First-principles data

With r2SCAN, we obtain for vacancy-ordered double perovskite Cs2SnBr6 a density of 4.336 g/cm³, a mean distance to the nearest neighbour of 2.909 Å, a lattice constant a of 10.98 Å and a mean distance from Br to its nearest neighbour of 2.630 Å. As measured, it has a = 10.826 Å (cubic vacancy-ordered perovskite, powder XRD). Calculations on HfNbC2 in R-3m, rhombohedral with PBEsol yield a density of 10.60 g/cm³, a mean distance to the nearest neighbour of 2.250 Å, a lattice constant a of 3.195 Å, a lattice constant c of 15.70 Å and a mean distance from the Nb site to its 6 nearest neighbours of 2.239 Å. Calculations on ordered PtTe0.5S0.5 in Fmmm, orthorhombic with PBEsol (remark: doubtful) yield a density of 10.41 g/cm³, a lattice constant a of 7.243 Å, a lattice constant c of 13.12 Å, a mean distance from S to its 4 nearest neighbours of 2.393 Å and a mean distance from Te to its 4 nearest neighbours of 2.528 Å. With r2SCAN, we obtain for AlIn2N2P in I-4m2 a density of 5.379 g/cm³, a mean distance to the nearest neighbour of 2.133 Å, a lattice constant a of 3.627 Å, a lattice constant c of 14.81 Å and a mean distance from the In site to its 4 nearest neighbours of 2.331 Å. Calculations on NaCl-type BaS (+0.5% biaxial strain parallel to (001)) with r2SCAN yield a density of 4.213 g/cm³, a mean distance to the nearest neighbour of 3.205 Å, a shortest distance from Ba to its first shell of neighbours of 3.205 Å, a longest distance from Ba to its first shell of neighbours of 3.227 Å and a strain normal to the (001) plane of -0.178 %. Measurements on unstrained BaS (Fm-3m) find a density of 4.25 g/cm³ (given as specific gravity). With PBEsol, we obtain for AlIrAgCu in P3m1, trigonal a density of 11.45 g/cm³, a mean distance to the nearest neighbour of 2.563 Å, a lattice constant a of 2.785 Å, a lattice constant c of 8.437 Å and a mean distance from the Al site to its 12 nearest neighbours of 2.652 Å. Calculations on AlB2-type TiB2 in P6/mmm with PBEsol yield a density of 4.595 g/cm³, a mean distance to the nearest neighbour of 1.948 Å, a lattice constant a of 3.017 Å, a lattice constant c of 3.185 Å and a mean distance from the Ti site to its 12 nearest neighbours of 2.360 Å. In experiments on it, the density is 4.52 g/cm³ (hexagonal, theoretical density) and a = 3.03 Å. Calculations on Sc3TiN4 in Pm-3m, cubic with PBEsol yield a density of 4.663 g/cm³, a mean distance to the nearest neighbour of 2.199 Å, a lattice constant a of 4.397 Å, a mean distance from Ti to its 6 nearest neighbours of 2.199 Å and a mean distance from Sc to its 6 nearest neighbours of 2.199 Å. With PBEsol, we obtain for NaCl-type InP a density of 5.957 g/cm³, a mean distance to the nearest neighbour of 2.729 Å, a lattice constant a of 5.458 Å and a mean distance from the P site to its 6 nearest neighbours of 2.729 Å. In experiments on InP (F-43m), the density is 4.78 g/cm³ (single crystal, 298 K). Calculations on VMoN in I41md with PBEsol yield a density of 8.138 g/cm³, a mean distance to the nearest neighbour of 2.006 Å, a lattice constant a of 4.123 Å, a lattice constant c of 7.727 Å and a mean distance from the V site to its 3 nearest neighbours of 2.034 Å. Calculations on CsCl-type MgRh in Pm-3m, cubic with PBEsol yield a density of 7.210 g/cm³, a mean distance to the nearest neighbour of 2.670 Å, a lattice constant a of 3.083 Å and a mean distance from the Rh site to its 8 nearest neighbours of 2.670 Å. Experimentally, it has a = 3.099 Å (diffraction). With PBEsol, we obtain for HfTiSi in F-43m, cubic a density of 7.022 g/cm³, a mean distance to the nearest neighbour of 2.694 Å, a lattice constant a of 6.220 Å and a mean distance from the Ti site to its 8 nearest neighbours of 2.694 Å. With PBEsol, we obtain for bct Sn in I4/mmm, tetragonal a density of 7.457 g/cm³, a mean distance to the nearest neighbour of 3.285 Å, a lattice constant a of 3.495 Å, a lattice constant c of 4.327 Å and a mean distance from the Sn site to its 12 nearest neighbours of 3.355 Å. In the lab, Sn (I4/mmm) shows a = 3.182, c = 5.831 Å (diffraction). In the lab, Sn (white, I41/amd) shows a density of 7.304 g/cm³ (293.15 K). With PBEsol, we obtain for Tl2SiF6 in Fm-3m, cubic a density of 6.175 g/cm³, a mean distance to the nearest neighbour of 1.997 Å, a lattice constant a of 8.399 Å and a mean distance from the Tl site to its 12 nearest neighbours of 2.995 Å. In the lab, it shows a density of 5.72 g/cm³ and a = 8.568 Å (298 K, X-ray powder diffraction). Calculations on D022 NbNi3 with PBEsol yield a density of 9.391 g/cm³, a mean distance to the nearest neighbour of 2.539 Å, a lattice constant a of 3.590 Å, a lattice constant c of 7.381 Å and a mean distance from the Ni site to its 12 nearest neighbours of 2.562 Å. Measurements on NbNi3 (I4/mmm) find a = 3.624, c = 7.406 Å (γ'' (body-centred tetragonal)). With PBEsol, we obtain for 3C-SiC in F-43m (-1.6% uniaxial strain along [110]) a density of 3.258 g/cm³, a mean distance to the nearest neighbour of 1.874 Å, a shortest distance from C to its first shell of neighbours of 1.874 Å, a longest distance from C to its first shell of neighbours of 1.885 Å and a mean transverse strain of 0.246 %. As measured, unstrained SiC (β (3C), F-43m) has a density of 3.21 g/cm³ (293 K). With PBEsol, we obtain for YNi2P2 in I4/mmm a density of 6.530 g/cm³, a mean distance to the nearest neighbour of 2.386 Å, a lattice constant a of 3.829 Å, a lattice constant c of 9.305 Å and a mean distance from the Y site to its 16 nearest neighbours of 2.977 Å. In the lab, it shows a = 3.859, c = 9.332 Å (powder). Calculations on Ta2MoN3 in P-6m2, hexagonal with PBEsol yield a density of 13.30 g/cm³, a mean distance to the nearest neighbour of 2.196 Å, a lattice constant a of 2.908 Å, a lattice constant c of 8.525 Å and a mean distance from the Ta site to its 6 nearest neighbours of 2.204 Å. With r2SCAN, we obtain for LiNCO in R3m, rhombohedral a density of 1.918 g/cm³, a mean distance to the nearest neighbour of 1.435 Å, a lattice constant a of 3.213 Å, a lattice constant c of 14.23 Å and a mean distance from the Li site to its 6 nearest neighbours of 2.193 Å. With PBEsol, we obtain for Cu3Sb in Fm-3m a density of 9.018 g/cm³, a mean distance to the nearest neighbour of 2.653 Å, a lattice constant a of 6.128 Å and a mean distance from the Cu site to its 8 nearest neighbours of 2.653 Å. Experiment gives Cu3Sb (Fm-3m) a = 6 Å (D0_3, high-temperature phase, above 400 C). With PBEsol, we obtain for fluorite-type SrBr2 a density of 4.205 g/cm³, a mean distance to the nearest neighbour of 3.166 Å, a lattice constant a of 7.312 Å and a mean distance from the Br site to its 4 nearest neighbours of 3.166 Å. In the lab, SrBr2 (P4/n) shows a density of 4.21 g/cm³. With PBEsol, we obtain for Mo2AsSb in P-6m2 a density of 9.257 g/cm³, a mean distance to the nearest neighbour of 2.582 Å, a lattice constant a of 3.392 Å, a lattice constant c of 6.995 Å and a mean distance from the Sb site to its 6 nearest neighbours of 2.719 Å. Calculations on Ti2NbB6 in R-3m, rhombohedral with PBEsol yield a density of 5.420 g/cm³, a mean distance to the nearest neighbour of 1.961 Å, a lattice constant a of 5.276 Å, a lattice constant c of 9.666 Å, a mean distance from Ti to its 12 nearest neighbours of 2.383 Å and a mean distance from Nb to its 12 nearest neighbours of 2.388 Å. With PBEsol, we obtain for δ-TiCu a density of 6.785 g/cm³, a mean distance to the nearest neighbour of 2.659 Å, a lattice constant a of 2.659 Å, a lattice constant c of 3.857 Å and a mean distance from the Ti site to its 12 nearest neighbours of 2.682 Å. In experiments on it, a = 3.14, c = 2.856 Å (δ, L1_0). In experiments on TiCu (amorphous), the density is 6.25 g/cm³.